mBJ gives beta-CuCl a theoretical smallest direct gap of 1.709 eV. Experimentally, CuCl (F-43m) has a band gap of 3.4 eV. PBEsol predicts that hexagonal Laves phase TiFe2 has a density of states within about 0.4 eV of the Fermi level of 1.303 states/eV per atom, a spin polarisation near the Fermi level of -9.97 % and a largest spin moment on one atom of 0.872 μB. Experiment gives it an ordered moment of 1.4 μB (for Fe, the largest, on the 6h site, at 4 K). PET-OMat-S (machine-learned potential) predicts that tetragonal Cs2KLiCl4 (P4mm) has a lowest optical phonon at the zone centre (negative if imaginary) of 22.84 cm⁻¹. LDA gives tetragonal Ge2TiZrO6 (P4/mmm) (remark: doubtful) a hole mass (harmonic mean over directions) of 1.635 m_e. PBEsol gives cubic TaRuCoNi (F-43m) a density of states within about 0.2 eV of the Fermi level of 1.020 states/eV per atom, a mean Fermi velocity of 1.705 10⁵ m/s and a largest spin moment on one atom of 1.660 μB. PBEsol gives tetragonal Pb3GeS4 (P4/mmm) a formation energy of -0.4 eV/atom. MACE-MPA-0 (machine-learned potential) gives trigonal ScInN2 (P3m1) a volume of 15 Å³/atom. B3LYP predicts that h-BN (P6_3/mmc) (-1.2% [11-20] uniaxial strain) has a theoretical band gap of 5.2 eV. In experiments on unstrained BN (h-BN, P63/mmc), the band gap is 5.9 eV (approximate). PW91 gives tetragonal ScTaO4 (P-4m2) (in the VTaO4 lattice) (remark: doubtful) a mean electron effective mass of 0.65 m_e. MACE-MPA-0 (machine-learned potential) predicts that monoclinic Nb3TiO8 (P2/m) (remark: without LO-TO splitting) has a highest zone-center phonon frequency of 553 cm-1. SCAN gives PbSnS2 (R-3m) a volume of 25 Å³/atom. PBE gives orthorhombic FeCo5Pt6 (Cmmm) a net magnetic moment of 1.2 μB/atom.